DFT results

Formula; Symmetry; Method; Result; measured
trigonal CdGa₂Br₂Cl₆; P3̄; r²SCAN+rVV10 shifted to the HSE06 gap; "zero-frequency electronic refractive index 1.77; high-frequency dielectric constant 3.14; n(589 nm) 1.81; optical anisotropy Δn in the long-wavelength limit 0.067; double refraction for 589 nm light 0.077; Abbe number (νd) 31"; -
monoclinic Cs₃Rb₂TlBr₆; C2/m; r²SCAN+rVV10 shifted to the HSE06 gap; "zero-frequency electronic refractive index 1.70; high-frequency dielectric constant 2.90; n(589 nm) 1.74; optical anisotropy Δn in the long-wavelength limit 0.004; double refraction for 589 nm light 0.005; Abbe number (νd) 28"; -
monoclinic Rb₃KAu₂As₂; Pm; r²SCAN+rVV10 shifted to the HSE06 gap; "zero-frequency electronic refractive index 2.61; high-frequency dielectric constant 6.83; n(589 nm) 3.22; optical anisotropy Δn in the long-wavelength limit 0.538; double refraction for 589 nm light 0.860; lowest photon energy with direct absorption coefficient α_dir ≥ 1 μm⁻¹ 2.01 eV"; -
triclinic C₁₆H₂₄Br₂O₈; P1̄; r²SCAN+rVV10 shifted to the HSE06 gap; "zero-frequency electronic refractive index 1.68; high-frequency dielectric constant 2.81; n(589 nm) 1.71; optical anisotropy Δn in the long-wavelength limit 0.177; double refraction for 589 nm light 0.209; Abbe number (νd) 28"; -
Tl6I5Br; C2/m; r²SCAN+rVV10 shifted to the HSE06 gap; "zero-frequency electronic refractive index 2.37; high-frequency dielectric constant 5.62; n(589 nm) 2.56; optical anisotropy Δn in the long-wavelength limit 0.009; double refraction for 589 nm light 0.012; lowest photon energy with direct absorption coefficient α_dir ≥ 1 μm⁻¹ 2.68 eV"; -
monoclinic TiCl₃; C2/m; r²SCAN+U+rVV10 shifted to the HSE06 gap; "zero-frequency electronic refractive index 1.93; high-frequency dielectric constant 3.73; n(589 nm) 2.00; optical anisotropy Δn in the long-wavelength limit 0.138; double refraction for 589 nm light 0.185; lowest photon energy with direct absorption coefficient α_dir ≥ 1 μm⁻¹ 2.66 eV"; TiCl3 (P63/mcm): refractive index = 1.85 (at 700 nm, optical interference during film growth)
KLiCu2Se2; P-3m1; r²SCAN shifted to the HSE06 gap; "zero-frequency electronic refractive index 2.55; high-frequency dielectric constant 6.50; n(589 nm) 2.87; optical anisotropy Δn in the long-wavelength limit 0.368; double refraction for 589 nm light 0.613; lowest photon energy with direct absorption coefficient α_dir ≥ 1 μm⁻¹ 1.51 eV"; -
rhombohedral Cs₅AgBi₂; R3̄m; r²SCAN+rVV10 shifted to the HSE06 gap; "zero-frequency electronic refractive index 2.74; high-frequency dielectric constant 7.50; n(589 nm) 3.91; optical anisotropy Δn in the long-wavelength limit 0.362; double refraction for 589 nm light 1.440; lowest photon energy with direct absorption coefficient α_dir ≥ 1 μm⁻¹ 1.67 eV"; -
GdBiO2Br2; P4mm; r²SCAN+rVV10 shifted to the HSE06 gap; "zero-frequency electronic refractive index 2.27; high-frequency dielectric constant 5.14; n(589 nm) 2.35; optical anisotropy Δn in the long-wavelength limit 0.124; double refraction for 589 nm light 0.137; Abbe number (νd) 21"; -
Ag(C4H4N2)(NO2); C2/c; r²SCAN+rVV10 shifted to the HSE06 gap; "zero-frequency electronic refractive index 1.86; high-frequency dielectric constant 3.45; n(589 nm) 1.92; optical anisotropy Δn in the long-wavelength limit 0.403; double refraction for 589 nm light 0.437; Abbe number (νd) 17"; -
monoclinic Na₃ThBr₇; Cm; r²SCAN+rVV10 shifted to the HSE06 gap; "zero-frequency electronic refractive index 1.75; high-frequency dielectric constant 3.07; n(589 nm) 1.79; optical anisotropy Δn in the long-wavelength limit 0.006; double refraction for 589 nm light 0.007; Abbe number (νd) 29"; -
monoclinic C₁₁H₂₂N₂S₄; P2₁; r²SCAN+rVV10 shifted to the HSE06 gap; "zero-frequency electronic refractive index 1.79; high-frequency dielectric constant 3.19; n(589 nm) 1.83; optical anisotropy Δn in the long-wavelength limit 0.224; double refraction for 589 nm light 0.261; Abbe number (νd) 23"; -
rhombohedral KBrF₂; R3̄m; r²SCAN shifted to the HSE06 gap; "zero-frequency electronic refractive index 1.53; high-frequency dielectric constant 2.33; n(589 nm) 1.54; optical anisotropy Δn in the long-wavelength limit 0.339; double refraction for 589 nm light 0.366; Abbe number (νd) 40"; -
rhombohedral K₄Tb₃YS₈; R3̄m; r²SCAN+rVV10 shifted to the HSE06 gap; "zero-frequency electronic refractive index 2.16; high-frequency dielectric constant 4.67; n(589 nm) 2.26; optical anisotropy Δn in the long-wavelength limit 0.104; double refraction for 589 nm light 0.131; Abbe number (νd) 15"; -
trigonal TlBiVI₆; P312; r²SCAN+U+rVV10 shifted to the HSE06 gap; "zero-frequency electronic refractive index 2.36; high-frequency dielectric constant 5.55; n(589 nm) 2.55; optical anisotropy Δn in the long-wavelength limit 0.054; double refraction for 589 nm light 0.071; Abbe number (νd) 8.0"; -
monoclinic K₂ZnPH; P2₁/m; r²SCAN shifted to the HSE06 gap; "zero-frequency electronic refractive index 2.23; high-frequency dielectric constant 4.95; n(589 nm) 2.49; optical anisotropy Δn in the long-wavelength limit 0.406; double refraction for 589 nm light 0.605; Abbe number (νd) 4.4"; -
RbNbS6; Cc; r²SCAN+rVV10 shifted to the HSE06 gap; "zero-frequency electronic refractive index 2.43; high-frequency dielectric constant 5.90; n(589 nm) 2.62; optical anisotropy Δn in the long-wavelength limit 0.196; double refraction for 589 nm light 0.237; lowest photon energy with direct absorption coefficient α_dir ≥ 1 μm⁻¹ 2.72 eV"; -
hexagonal CsCa(CO₃)F; P6̄2m; r²SCAN shifted to the HSE06 gap; "zero-frequency electronic refractive index 1.59; high-frequency dielectric constant 2.52; n(589 nm) 1.60; optical anisotropy Δn in the long-wavelength limit 0.097; double refraction for 589 nm light 0.103; Abbe number (νd) 69"; -
hexagonal BiCuO₂; P6₃/mmc; r²SCAN shifted to the HSE06 gap; "zero-frequency electronic refractive index 2.36; high-frequency dielectric constant 5.57; n(589 nm) 2.52; optical anisotropy Δn in the long-wavelength limit 0.169; double refraction for 589 nm light 0.233; lowest photon energy with direct absorption coefficient α_dir ≥ 1 μm⁻¹ 2.69 eV"; -
monoclinic Dy₂MoO₆; C2/c; r²SCAN shifted to the HSE06 gap; "zero-frequency electronic refractive index 2.14; high-frequency dielectric constant 4.57; n(589 nm) 2.20; optical anisotropy Δn in the long-wavelength limit 0.102; double refraction for 589 nm light 0.117; Abbe number (νd) 25"; -
tetragonal Rb₃MnCl₅; I4/mcm; r²SCAN+U+rVV10 shifted to the HSE06 gap; "zero-frequency electronic refractive index 1.63; high-frequency dielectric constant 2.66; n(589 nm) 1.65; optical anisotropy Δn in the long-wavelength limit 0.006; double refraction for 589 nm light 0.007; Abbe number (νd) 46"; -
In2Sn2O7; Fd-3m; r²SCAN shifted to the HSE06 gap; "zero-frequency electronic refractive index 2.04; high-frequency dielectric constant 4.15; n(589 nm) 2.11; lowest photon energy with direct absorption coefficient α_dir ≥ 1 μm⁻¹ 2.97 eV; calculated E_onset − Eg 0.99 eV; lowest photon energy with direct absorption coefficient α_dir ≥ 10 μm⁻¹ 4.01 eV"; -
orthorhombic Ca₂CuO₃; Immm; r²SCAN shifted to the HSE06 gap; "zero-frequency electronic refractive index 2.11; high-frequency dielectric constant 4.44; n(589 nm) 2.23; optical anisotropy Δn in the long-wavelength limit 0.593; double refraction for 589 nm light 0.810; lowest photon energy with direct absorption coefficient α_dir ≥ 1 μm⁻¹ 3.68 eV"; -
monoclinic InAsSe₃; C2/m; r²SCAN+rVV10 shifted to the HSE06 gap; "zero-frequency electronic refractive index 2.72; high-frequency dielectric constant 7.41; n(589 nm) 2.97; optical anisotropy Δn in the long-wavelength limit 0.315; double refraction for 589 nm light 0.337; lowest photon energy with direct absorption coefficient α_dir ≥ 1 μm⁻¹ 1.23 eV"; -